First-principles data

rhombohedral Zn4CdSSe4 in R3m, rhombohedral, [0001] axis strained uniaxially by -1.5%
functional: PBE
lattice parameter a: 4.087 Å
c-axis lattice parameter: 49.52 Å
theoretical density: 5.020 g cm⁻³
average nearest-neighbor distance: 2.453 Å
shortest S–neighbor distance in the first coordination shell: 2.343 Å
maximum first-shell S–neighbour separation r_max: 2.448 Å

rhombohedral NbTaLi2O6 in R-3, rhombohedral
functional: PBEsol
lattice parameter a: 5.155 Å
c-axis lattice parameter: 13.70 Å
theoretical density: 6.064 g cm⁻³
average nearest-neighbor distance: 1.979 Å

Zr3WMo2N6 in P3m1, at 5 GPa
functional: r2SCAN
lattice parameter a: 2.978 Å
c-axis lattice parameter: 17.20 Å
theoretical density: 9.219 g cm⁻³
average nearest-neighbor distance: 2.220 Å
shortest Mo–neighbor distance in the first coordination shell: 2.180 Å
maximum first-shell Mo–neighbour separation r_max: 2.230 Å

orthorhombic AsTaTe4 in Cmmm, orthorhombic
functional: PBE
lattice parameter a: 9.641 Å
b: 9.784 Å
c-axis lattice parameter: 3.975 Å
theoretical density: 6.787 g cm⁻³
average nearest-neighbor distance: 2.789 Å
shortest As–neighbor distance in the first coordination shell: 2.850 Å

AgCu2Sb in F-43m, at 4 GPa
functional: r2SCAN
lattice parameter a: 6.350 Å
theoretical density: 9.255 g cm⁻³
average nearest-neighbor distance: 2.750 Å
shortest Ag–neighbor distance in the first coordination shell: 2.750 Å
maximum first-shell Ag–neighbour separation r_max: 2.750 Å
volume change: -3.611 %

tetragonal Hf2CaSrO6 in I-42m, tetragonal
functional: r2SCAN
lattice parameter a: 5.674 Å
c-axis lattice parameter: 8.251 Å
theoretical density: 7.261 g cm⁻³
average nearest-neighbor distance: 2.163 Å
shortest Hf–neighbor distance in the first coordination shell: 2.063 Å
maximum first-shell Hf–neighbour separation r_max: 2.076 Å

fluorite-type cobalt disilicide, at a pressure of 6 GPa
functional: PBEsol
lattice parameter a: 5.258 Å
theoretical density: 5.258 g cm⁻³
average nearest-neighbor distance: 2.277 Å
shortest Si–neighbor distance in the first coordination shell: 2.277 Å
maximum first-shell Si–neighbour separation r_max: 2.277 Å
volume change: -2.946 %
expt.: CoSi2 (Fm-3m) at ambient pressure: density = 4.9 g/cm³ (300 K); CoSi2 (fluorite, Fm-3m) at ambient pressure: a = 5.36 Å (298 K)

InGaAs2 in P3m1, -0.75% biaxial strain in the (11-20) plane
functional: PBEsol
lattice parameter a: 4.130 Å
c-axis lattice parameter: 6.799 Å
theoretical density: 5.491 g cm⁻³
average nearest-neighbor distance: 2.499 Å
shortest In–neighbor distance in the first coordination shell: 2.577 Å
maximum first-shell In–neighbour separation r_max: 2.621 Å

monoclinic Zn2CdMgO4 in Pm, monoclinic, [001] axis strained uniaxially by +1%
functional: LDA
lattice parameter a: 5.270 Å
b: 3.260 Å
c-axis lattice parameter: 11.60 Å
theoretical density: 5.523 g cm⁻³
average nearest-neighbor distance: 1.972 Å
shortest Cd–neighbor distance in the first coordination shell: 2.137 Å

hexagonal Pd3Co3Zr2 in P6_3/mmc, hexagonal
functional: PBE
lattice parameter a: 5.529 Å
c-axis lattice parameter: 8.979 Å

hexagonal SnGe3 in P-6m2, hexagonal, biaxially strained by -2% in the (0001) plane
functional: r2SCAN
lattice parameter a: 4.090 Å
c-axis lattice parameter: 13.79 Å
theoretical density: 5.594 g cm⁻³
average nearest-neighbor distance: 2.486 Å
shortest Sn–neighbor distance in the first coordination shell: 2.568 Å
maximum first-shell Sn–neighbour separation r_max: 2.827 Å

BaSrTi2O6 in P4/mmm, P4/mmm order with 33% unlike pairs
functional: PBEsol
lattice parameter a: 3.931 Å
c-axis lattice parameter: 7.856 Å
theoretical density: 5.701 g cm⁻³
average nearest-neighbor distance: 2.116 Å

trigonal ZnHgTe2 in P3m1, trigonal
functional: PBE
lattice parameter a: 4.524 Å
c-axis lattice parameter: 7.471 Å
theoretical density: 6.534 g cm⁻³
average nearest-neighbor distance: 2.736 Å

hexagonal Ru9Mo in P-6m2, hexagonal, biaxially strained by -1.5% in the (0001) plane
functional: r2SCAN
lattice parameter a: 2.674 Å
c-axis lattice parameter: 21.65 Å
theoretical density: 12.45 g cm⁻³
average nearest-neighbor distance: 2.642 Å
shortest Ru–neighbor distance in the first coordination shell: 2.631 Å
maximum first-shell Ru–neighbour separation r_max: 2.734 Å

monoclinic Sn2Ge2SeTe3 in Pm, monoclinic
functional: rev-vdW-DF2
lattice parameter a: 4.570 Å
b: 4.256 Å
c-axis lattice parameter: 11.92 Å
theoretical density: 6.050 g cm⁻³
average nearest-neighbor distance: 2.757 Å
lattice parameter β (conventional cell): 90.37 degrees

cubic elemental barium in Im-3m, cubic
functional: PBEsol
lattice parameter a: 4.889 Å
theoretical density: 3.903 g cm⁻³
average nearest-neighbor distance: 4.234 Å
expt.: a = 5.025 Å (293 K), density = 3.594 g/cm³ (at STP)

trigonal yttrium monoiodide in P-3m1, trigonal
functional: r2SCAN+D3(BJ)
lattice parameter a: 3.932 Å
c-axis lattice parameter: 10.62 Å
theoretical density: 5.041 g cm⁻³
average nearest-neighbor distance: 3.108 Å

Nb3Mo3PtAl in R3
functional: r2SCAN
lattice parameter a: 7.184 Å
c-axis lattice parameter: 8.743 Å
theoretical density: 10.05 g cm⁻³
average nearest-neighbor distance: 2.587 Å

anti-CdCl2-type dicesium oxide, at a pressure of 4 GPa
functional: r2SCAN
lattice parameter a: 3.999 Å
c-axis lattice parameter: 18.41 Å
theoretical density: 5.508 g cm⁻³
average nearest-neighbor distance: 2.767 Å
shortest Cs–neighbor distance in the first coordination shell: 2.767 Å
maximum first-shell Cs–neighbour separation r_max: 2.767 Å
expt.: Cs2O (R-3m) at ambient pressure: density = 4.65 g/cm³; Cs2O (anti-CdCl2 type, R-3m) at ambient pressure: a = 4.256, c = 18.99 Å (single crystal, single-crystal X-ray diffraction)

alpha-cobalt metal in P6_3/mmc, hexagonal, biaxially strained by -2% in the (0001) plane
functional: PBEsol
lattice parameter a: 2.405 Å
c-axis lattice parameter: 4.006 Å
theoretical density: 9.752 g cm⁻³
average nearest-neighbor distance: 2.405 Å
shortest Co–neighbor distance in the first coordination shell: 2.405 Å
maximum first-shell Co–neighbour separation r_max: 2.437 Å
expt.: unstrained Co (hcp, P63/mmc): a = 2.507, c = 4.072 Å (298 K); unstrained Co (α, hcp, P63/mmc): density = 8.9 g/cm³ (293 K)

orthorhombic Sn3Si3C2Ge4 in Pmm2, orthorhombic, biaxially strained by -2% in the (100) plane
functional: r2SCAN
lattice parameter a: 3.863 Å
b: 3.800 Å
c-axis lattice parameter: 16.02 Å
theoretical density: 5.329 g cm⁻³
average nearest-neighbor distance: 2.292 Å
shortest Ge–neighbor distance in the first coordination shell: 2.349 Å

orthorhombic AlGaTi2 in Pmm2, orthorhombic, [100] axis strained uniaxially by +3%
functional: LDA
lattice parameter a: 2.845 Å
b: 5.508 Å
c-axis lattice parameter: 11.62 Å
theoretical density: 5.262 g cm⁻³
average nearest-neighbor distance: 2.744 Å
shortest Ti–neighbor distance in the first coordination shell: 2.738 Å

YVO2Se2 in P-4m2
functional: PBE
lattice parameter a: 3.664 Å
c-axis lattice parameter: 9.140 Å
theoretical density: 4.464 g cm⁻³
average nearest-neighbor distance: 2.240 Å
shortest O–neighbor distance in the first coordination shell: 2.145 Å
maximum first-shell O–neighbour separation r_max: 2.145 Å

tetragonal barium calcium tungsten oxide in I4/m, tetragonal
functional: LDA
lattice parameter a: 5.829 Å
c-axis lattice parameter: 8.359 Å
theoretical density: 6.951 g cm⁻³
average nearest-neighbor distance: 2.115 Å
expt.: a = 5.936, c = 8.393 Å (powder X-ray diffraction)

tetragonal Cs2ClBr in P4/mmm, tetragonal, biaxially strained by +1.2% in the (001) plane
functional: PBEsol
lattice parameter a: 4.203 Å
c-axis lattice parameter: 8.277 Å
theoretical density: 4.329 g cm⁻³
average nearest-neighbor distance: 3.601 Å
shortest Cs–neighbor distance in the first coordination shell: 3.580 Å
maximum first-shell Cs–neighbour separation r_max: 4.283 Å

tetragonal ZnCoTe2 in P-4m2, tetragonal
functional: PBEsol
lattice parameter a: 4.161 Å
c-axis lattice parameter: 5.886 Å
theoretical density: 6.183 g cm⁻³
average nearest-neighbor distance: 2.519 Å
shortest Zn–neighbor distance in the first coordination shell: 2.612 Å
maximum first-shell Zn–neighbour separation r_max: 2.612 Å

tetragonal SnNbSr2O6 in P4/mmm, tetragonal, at a pressure of 2 GPa
functional: PBEsol
lattice parameter a: 4.033 Å
c-axis lattice parameter: 8.116 Å
theoretical density: 6.073 g cm⁻³
average nearest-neighbor distance: 2.178 Å
⟨dNN⟩ (Sn site, 6-fold coordination): 2.031 Å

W2S3Te in Imm2, -0.8% biaxial strain in the (010) plane
functional: PBE+D3(BJ)
lattice parameter a: 3.208 Å
b: 25.90 Å
c-axis lattice parameter: 5.515 Å
theoretical density: 8.571 g cm⁻³
average nearest-neighbor distance: 2.453 Å
shortest S–neighbor distance in the first coordination shell: 2.389 Å

monoclinic MoW3O12 in Cm, monoclinic
functional: r2SCAN
lattice parameter a: 10.73 Å
b: 10.74 Å
c-axis lattice parameter: 3.902 Å
theoretical density: 6.203 g cm⁻³
average nearest-neighbor distance: 1.786 Å
lattice parameter β (conventional cell): 90.03 degrees

trigonal Sn2TiS6 in P-3m1, trigonal, biaxially strained by +1.2% in the (0001) plane
functional: PBE+D3(BJ)
lattice parameter a: 3.621 Å
c-axis lattice parameter: 17.01 Å
theoretical density: 4.105 g cm⁻³
average nearest-neighbor distance: 2.537 Å
shortest Ti–neighbor distance in the first coordination shell: 2.471 Å
maximum first-shell Ti–neighbour separation r_max: 2.471 Å

monoclinic Al2GaInAs3Sb in P2_1, monoclinic, at a pressure of 1.5 GPa
functional: PBEsol
lattice parameter a: 5.847 Å
b: 5.837 Å
c-axis lattice parameter: 11.68 Å
theoretical density: 4.874 g cm⁻³
average nearest-neighbor distance: 2.486 Å
shortest Al–neighbor distance in the first coordination shell: 2.437 Å

orthorhombic indium monobismuthide in Immm, orthorhombic
functional: PBEsol
lattice parameter a: 3.269 Å
b: 5.719 Å
c-axis lattice parameter: 6.209 Å
theoretical density: 9.263 g cm⁻³
average nearest-neighbor distance: 3.105 Å
shortest In–neighbor distance in the first coordination shell: 3.105 Å